First-principles data

* zinc-blende HgSe (F-43m, cubic), compare: structure: RPBE against the same structure ΔE (RPBE) relative to the lower-lying structure in the trial report 42 meV per atom
* As point defect in the GaN host: HSE06 momentum matrix elements and transition energies Cn,rad 5.45 10⁻¹³ cm³/s
* Si: the Si(001) surface with 2 Br and 2 Si added, structure 16c039: r²SCAN total energy change from the initial state -2.73 eV
* tetragonal TaAs (I4_1md, tetragonal): r²SCAN+rVV10 net magnetic moment μ 0.00 Bohr magnetons per atom
* cubic ZrOs (Pm-3m, cubic): r²SCAN atomic volume 17.5 Å^3/atom; vs measured: volume 17.37 Å³/atom (diffraction)
* trigonal ZnCl2 (P-3m1, trigonal): r²SCAN+rVV10 mass density 3.60 g/cm³, ΔE vs. competing phases 16 meV per atom, E_coh per atom 2.84 eV/atom; vs measured: ZnCl2 (phase not stated): density 2.91 g/cm³, cohesive energy 789.14 kJ/mol (enthalpy of atomisation at 298.15 K)
* CuAlSiSe4 (I-4): HSE computed direct band gap 2.23 eV
* triclinic BiRhF8 (P-1, triclinic): r²SCAN+rVV10 atomic volume 13.7 Å^3/atom